At the revPBE0 level, ordered In0.5Al0.5N [I-42d, no. 122] (under uniaxial strain of -1.5% in the [001] direction) shows a calculated bandgap energy of 3.22 eV. In the lab, In0.5Al0.5N (alloy, wurtzite, P63mc) shows an optical gap of 2.56 eV (film, sputtered on sapphire, degenerate n-type 10^20-10^21 cm-3, Burstein-Moss shifted).
According to LDA, ordered Ti0.5Zr0.5Cu [P4mm, no. 99] (keeping the HfZrCu2 lattice) has a calculated bandgap energy of 0.00 eV.
At the HSE06 level, Ag2ZnPbS4 [I-42m, no. 121] (3 GPa) (remark: doubtful) shows a calculated bandgap energy of 0.49 eV.
At the rVV10 level, AlSCl [P3m1] (+1% uniaxial strain along [1-100]) shows a calculated bandgap energy of 3.49 eV.
According to r2SCAN, Mg5ZnO6 [P4/mmm, no. 123] (+3% biaxial strain parallel to (001), zero out-of-plane strain) has a calculated bandgap energy of 3.35 eV.
According to HSE06+D3(BJ), V3S2 [I4/mmm, no. 139] (remark: doubtful: it relaxed to a cell whose proportions differ from the given one's by over 8%) has a calculated bandgap energy of 0.00 eV.
According to PBEsol+D3(BJ), MgCd2Zn3O6 [P3m1, no. 156] (remark: doubtful: the gap is so narrow that the bands may be crossed or inverted) has a calculated bandgap energy of 0.05 eV.
According to r2SCAN+D3(BJ), CaFe2O4-type strontium indate has a calculated bandgap energy of 2.60 eV. Experimentally, it has a band gap of 3.67 eV (orthorhombic, powder, diffuse reflectance).
According to HISS, tin monoxide (SnO) [Pca2_1, no. 29] (4 GPa) (remark: doubtful: the cell's symmetry or starting geometry may have kept it from a lower structure) has a calculated bandgap energy of 2.22 eV. In the lab, SnO (P4/nmm) at ambient pressure shows a band gap of 0.7 eV.
At the HISS level, Ti2PdIn [P4/mmm] shows a calculated bandgap energy of 0.00 eV.
At the HSE12s level, ordered Si0.5Ge0.25Sn0.25 [R3m, no. 160] shows a calculated bandgap energy of 0.41 eV.
At the evGW@r2SCAN level, BSF [P21/m] shows a calculated bandgap energy of 6.08 eV.